Calculations on Pb2TiRuO6 (Pmm2) (+1.6% biaxial strain in the (001) plane, other dimensions held) with vdW-DF-cx (remark: doubtful: the k-mesh, or the interpolation on it, may be too coarse) yield an electronic DOS in a window of about ±0.2 eV centered on the Fermi energy of 0.400 states/eV per atom and a spin polarisation near the Fermi level of 17.07 %.
With DFT-LDA, we obtain for AuCl<sub>4</sub>Tl (C2/m) (remark: doubtful) an electronic DOS in a window of about ±0.2 eV centered on the Fermi energy of 0.269 states/eV per atom.
With BLYP, we obtain for PtY<sub>2</sub>Zn (P4/mmm) ((001) plane strained biaxially by +0.5%) an electronic DOS in a window of about ±0.2 eV centered on the Fermi energy of 0.616 states/eV per atom, a mean magnitude of the group velocity on the Fermi surface of 4.708 10⁵ m/s, a strain energy of 0.449 meV/atom and an average in-plane normal stress (+ tensile, − compressive) of 0.676 GPa.
With r2SCAN meta-GGA, we obtain for a sheet of TaNbS2Se2 an electronic DOS in a window of about ±0.2 eV centered on the Fermi energy of 0.474 states/eV per atom.
With DFT (PBE), we obtain for FePd4 (R-3m) (on the lattice of FeCu4) an electronic DOS in a window of about ±0.2 eV centered on the Fermi energy of 1.027 states/eV per atom, a spin polarisation near the Fermi level of -6.41 % and a largest local magnetic moment (spin contribution) of 2.714 Bohr magnetons.
Calculations on Co<sub>2</sub>TaV (P4/mmm) with DFT (PBEsol) yield an electronic DOS in a window of about ±0.2 eV centered on the Fermi energy of 1.038 states/eV per atom, a mean magnitude of the group velocity on the Fermi surface of 2.513 10⁵ m/s, a spin polarisation near the Fermi level of 21.20 % and a largest local magnetic moment (spin contribution) of 0.313 Bohr magnetons.
Calculations on CuPd<sub>3</sub>Sn<sub>2</sub> (Immm) with DFT (PBEsol) (remark: doubtful: it relaxed to a cell whose proportions differ from the given one's by over 8%) yield an electronic DOS in a window of about ±0.2 eV centered on the Fermi energy of 0.386 states/eV per atom.
With DFT (PBEsol), we obtain for Co<sub>2</sub>Fe<sub>3</sub>Pt (P-3m1) an electronic DOS in a window of about ±0.2 eV centered on the Fermi energy of 1.061 states/eV per atom, a spin polarisation near the Fermi level of -72.90 % and a largest local magnetic moment (spin contribution) of 2.761 Bohr magnetons.
With PBE+D3(BJ), we obtain for Hf<sub>3</sub>S<sub>3</sub>SeTe<sub>2</sub> (P31m) (uniaxially strained by -2% along [11-20]) (remark: doubtful) an electronic DOS in a window of about ±0.2 eV centered on the Fermi energy of 0.137 states/eV per atom.
With DFT (PBEsol), we obtain for B<sub>2</sub>Co<sub>3</sub>Lu (P6/mmm) (constrained to the LuOs<sub>3</sub>B<sub>2</sub> lattice) an electronic DOS in a window of about ±0.2 eV centered on the Fermi energy of 0.583 states/eV per atom, a spin polarisation near the Fermi level of -6.25 % and a largest local magnetic moment (spin contribution) of 0.242 Bohr magnetons.
Calculations on WC-type MoN (P-6m2) with PBE+D3(BJ) yield an electronic DOS in a window of about ±0.2 eV centered on the Fermi energy of 0.544 states/eV per atom, a mean magnitude of the group velocity on the Fermi surface of 6.293 10⁵ m/s and a total energy with respect to the P63mc structure of 101.4 meV/atom.
Calculations on InBP2 (P3m1) with r2SCAN meta-GGA yield an electronic DOS in a window of about ±0.2 eV centered on the Fermi energy of 0.046 states/eV per atom.
With revTPSS, we obtain for C<sub>2</sub>N<sub>3</sub>Ti<sub>5</sub> (I4/mmm) an electronic DOS in a window of about ±0.2 eV centered on the Fermi energy of 0.347 states/eV per atom.
With DFT (PBEsol), we obtain for metallic silver (Ag) (R-3m) an electronic DOS in a window of about ±0.2 eV centered on the Fermi energy of 0.275 states/eV per atom and a total energy with respect to the P63/mmc structure of 1.60 meV/atom.
Calculations on an ultrathin sheet of MoS<sub>4</sub>Ta with DFT (PBE) yield an electronic DOS in a window of about ±0.2 eV centered on the Fermi energy of 0.442 states/eV per atom.
With AM05, we obtain for Fe<sub>5</sub>Pt<sub>3</sub> (Im-3m) an electronic DOS in a window of about ±0.2 eV centered on the Fermi energy of 1.396 states/eV per atom, a spin polarisation near the Fermi level of -78.95 % and a largest local magnetic moment (spin contribution) of 2.937 Bohr magnetons.
Calculations on Hf2ZrTiN4 (Cmmm) with DFT (PBE) yield an electronic DOS in a window of about ±0.2 eV centered on the Fermi energy of 0.364 states/eV per atom.
With DFT (PBE), we obtain for Ti2VC2N (I4mm) an electronic DOS in a window of about ±0.2 eV centered on the Fermi energy of 0.426 states/eV per atom.
Calculations on Ga<sub>2</sub>Y (P6/mmm) with rSCAN yield an electronic DOS in a window of about ±0.2 eV centered on the Fermi energy of 0.365 states/eV per atom and a mean magnitude of the group velocity on the Fermi surface of 6.951 10⁵ m/s.
With optB88-vdW, we obtain for palladium (Pd) an electronic DOS in a window of about ±0.2 eV centered on the Fermi energy of 2.226 states/eV per atom, a mean magnitude of the group velocity on the Fermi surface of 2.717 10⁵ m/s, a Hill-averaged shear modulus G<sub>H</sub> of 43.79 GPa, an aggregate Young's modulus Y (VRH) of 121.0 GPa, a single-crystal elastic constant C11 of 198.5 GPa and a single-crystal elastic constant C12 of 155.0 GPa. When it is measured, the shear modulus is 43 GPa (polycrystal, 298 K, coarse-grained, ultrasonic), the Young's modulus is 124 GPa (in tension), the C11 is 227.1 GPa (fcc, 298 K) and the C12 is 176.04 GPa (single crystal, 300 K).
Calculations on SnTe<sub>4</sub>V (P2/m) with DFT (PBE) yield an electronic DOS in a window of about ±0.2 eV centered on the Fermi energy of 0.725 states/eV per atom, a spin polarisation near the Fermi level of 28.09 % and a largest local magnetic moment (spin contribution) of 1.224 Bohr magnetons.
With revTPSS, we obtain for cubic perovskite BaRuO3 (Pm-3m) an electronic DOS in a window of about ±0.2 eV centered on the Fermi energy of 0.393 states/eV per atom, a spin polarisation near the Fermi level of -17.17 % and a largest local magnetic moment (spin contribution) of 1.282 Bohr magnetons.
Calculations on Ti (P6/mmm) with DFT (PBE) yield an electronic DOS in a window of about ±0.2 eV centered on the Fermi energy of 0.962 states/eV per atom, a mean magnitude of the group velocity on the Fermi surface of 2.178 10⁵ m/s, an unscreened plasma energy averaged over polarisation directions of 2.929 eV, an in-plane Drude plasma frequency of 2.896 eV, an intraband plasma frequency ω<sub>p</sub> (E ∥ c) of 2.994 eV and a direction-averaged ρλ of 16.37 10⁻¹⁶ Ω m². When Ti (P63/mmc) is measured, the plasma energy is 2.52 eV (Drude fit by eye to infrared optical constants).
Calculations on S<sub>4</sub>VW (P-6m2) ((10-10) plane strained biaxially by +3%) with PBE+D3(BJ) yield an electronic DOS in a window of about ±0.2 eV centered on the Fermi energy of 0.271 states/eV per atom, a spin polarisation near the Fermi level of -41.28 %, a largest local magnetic moment (spin contribution) of 0.668 Bohr magnetons, a strain energy of 12.17 meV/atom and an average in-plane normal stress (+ tensile, − compressive) of 3.541 GPa.